Computed values

Cd2NbZn (P4/mmm, No. 123) by vdW-DF-C09 (remark: doubtful: it includes the strain energy of another functional's geometry) => formation enthalpy -0.02 eV atom⁻¹
Mn2Co4AlGe (P4/nmm), 2 + 2 superlattice by PBEsol => formation enthalpy -0.33 eV atom⁻¹
LaN2W (P4/mmm, No. 123) by r2SCAN => formation enthalpy -1.18 eV atom⁻¹
CdMgO2Sc4 (R-3m, No. 166), 1 + 1 superlattice by r2SCAN => formation enthalpy -1.65 eV atom⁻¹
BaCaPt4Bi2Sb2 (Pm), 1 + 1 superlattice by PET-MAD-S 1.6 (machine-learned potential) => formation enthalpy -0.76 eV atom⁻¹
AlCo2GaSc (Cmmm, No. 65), 1 + 1 superlattice by LDA (remark: doubtful: it includes the strain energy of another functional's geometry) => formation enthalpy -0.34 eV atom⁻¹
HfN2Nb4Zr (P21/m, No. 11), 2 + 2 superlattice by r2SCAN+SOC (remark: doubtful: it includes the strain energy of another functional's geometry) => formation enthalpy -0.92 eV atom⁻¹
HfZrN (P2/m) by PBEsol => formation enthalpy -1.37 eV atom⁻¹
ordered AlSb0.5As0.5 (P-3m1, No. 164), 2 + 2 superlattice by PET-OMAD-S (machine-learned potential) => formation enthalpy -0.11 eV atom⁻¹
Cr4HfTa (F-43m, No. 216) by TM (remark: doubtful: it includes the strain energy of another functional's geometry) => formation enthalpy -0.09 eV atom⁻¹
η-AuSn4 (Ccce) by mBEEF (remark: doubtful: it includes the strain energy of another functional's geometry) => formation enthalpy -0.08 eV atom⁻¹ [experiment: AuSn4 (Aea2): formation enthalpy -39.5 kJ/mol (by solution calorimetry)]
GeNb5RuSi (P-4m2, No. 115), 2 + 2 superlattice by MS-B86bl (remark: doubtful: it includes the strain energy of another functional's geometry) => formation enthalpy -0.45 eV atom⁻¹
SrLi2O2 (I41/amd) by vdW-DF2 => formation enthalpy -2.44 eV atom⁻¹
V4C2SnGe (P-6m2), 1 + 1 superlattice by PET-MAD-S 1.6 (machine-learned potential) => formation enthalpy -0.49 eV atom⁻¹
NbMoS4 (R3m), 2 + 2 superlattice by HSE06+D3(BJ) => formation enthalpy -1.15 eV atom⁻¹
FeGaHfIr (F-43m, No. 216) by HSE06 => formation enthalpy -0.58 eV atom⁻¹